Calculated properties

Task: estimate the HSE result for wolframite-type MgMoO4 (P2/c).
Answer: theoretical band gap 4.0 eV
As measured, MgMoO4 (C2/m) has a band gap of 4.97 eV (single crystal, optical absorption edge).

Task: estimate the HSE result for Li4MgSe3 (lithium magnesium selenide) (Imm2).
Answer: theoretical band gap 4.0 eV

Q: What does HSE give for Rb2NiAs2 (Pnma)?
A: The theoretical band gap is 1.7 eV.

Q: What does HSE give for Tl4HgSe3 (thallium mercury selenide) (Ibam)?
A: The theoretical band gap is 0.6 eV.

Q: What does r2SCAN+rVV10 give for N3 P1 Si1 (Cc)?
A: The theoretical band gap is 4.9 eV.

Q: What does PBE0 give for BeThF6 (beryllium thorium fluoride) (I-4)?
A: The theoretical band gap is 9.9 eV.

Task: estimate the GGA-PBE result for KFeRuO4 (potassium iron ruthenium oxide) (I-4).
Answer: theoretical band gap 0.0 eV

Task: estimate the HSE result for Br1 Cl2 Cs1 Hg1 (P4/mmm).
Answer: theoretical band gap 0.0 eV

Task: estimate the HSE result for Ba2 Se3 Te1 (P21).
Answer: theoretical band gap 1.4 eV

Task: estimate the r²SCAN result for K2Au4S3 (potassium gold sulfide) (I-42m).
Answer: theoretical band gap 2.6 eV

Task: estimate the HSE result for TlYF6 (thallium yttrium fluoride) (Amm2).
Answer: theoretical band gap 4.5 eV

Task: estimate the HSE result for BaInO2Cl (P-6m2).
Answer: theoretical band gap 3.4 eV

Q: What does GGA-PBE give for Ba5I8Cl2 (C2/m)?
A: The theoretical band gap is 3.8 eV.

Q: What does HSE give for SrPbF6 (strontium lead fluoride) (R-3)?
A: The theoretical band gap is 5.8 eV.

Q: What does r2SCANh give for Ag2 Al1 I1 Te2 (I-4m2)?
A: The theoretical band gap is 1.6 eV.

Task: estimate the r²SCAN result for LiCrB4 (lithium chromium boride) (P6/mmm).
Answer: theoretical band gap 0.0 eV